DFT results

tetragonal ordered SrS0.25Se0.75 (space group #123)
functional: BLYP
average volume per atom: 32.0 Å3/atom

tetragonal CsAgHgSe2 (space group #119)
functional: r2SCAN meta-GGA
average volume per atom: 29.4 Å3/atom

KNaPbHgCl6 (space group R3)
functional: PET-MAD-S 1.6 (machine-learned potential)
average volume per atom: 29.2 Å3/atom

orthorhombic FeB2 (space group #59)
functional: HSE06 hybrid DFT
average volume per atom: 7.4 Å3/atom
experiment: FeB2 (P6/mmm): volume 8.12 Å³/atom (diffraction)

MgScNS (space group P4/mmm)
functional: DFT-LDA
average volume per atom: 13.7 Å3/atom

monoclinic ordered Hf0.5Ti0.5SeTe (space group #6), (100) in-plane biaxial strain of +1%
functional: vdW-DF-C09
average volume per atom: 25.3 Å3/atom

L12 VPd3, +0.75% axial strain in the [111] direction
functional: HISS
remark: not the ground state; doubtful
average volume per atom: 15.5 Å3/atom
experiment: unstrained VPd3 (I4/mmm): volume 14.34 Å³/atom (diffraction)

HOF (space group P212121), at 4 GPa
functional: MACE-MPA-0+D3(BJ) (machine-learned potential)
remark: doubtful: it relaxed to a cell whose proportions differ from the given one's by over 8%
average volume per atom: 8.7 Å3/atom

trigonal ScGa4AlSb6 (space group #156)
functional: GGA-PBEsol
average volume per atom: 29.6 Å3/atom

tetragonal Ti2N2O (space group #139)
functional: vdW-DF3-opt1
average volume per atom: 14.0 Å3/atom

cinnabar-type CdTe (space group P3121), +0.5% uniaxial strain along [1-100]
functional: PET-MAD-S 1.6+D3(BJ) (machine-learned potential)
average volume per atom: 30.8 Å3/atom
experiment: unstrained CdTe (F-43m): volume 34.01 Å³/atom (diffraction)

orthorhombic Cr2MoSi (space group #40)
functional: BEEF-vdW
average volume per atom: 12.7 Å3/atom

YAuP (space group P-6m2)
functional: SevenNet-0 (machine-learned potential)
average volume per atom: 20.5 Å3/atom

monoclinic In2ZnZrN4 (space group #6)
functional: r2SCAN meta-GGA
average volume per atom: 14.7 Å3/atom

cubic ErAuCu4 (space group #216)
functional: r2SCAN meta-GGA
average volume per atom: 14.6 Å3/atom

monoclinic InScGe2O7 (space group #5)
functional: r2SCAN meta-GGA
average volume per atom: 12.7 Å3/atom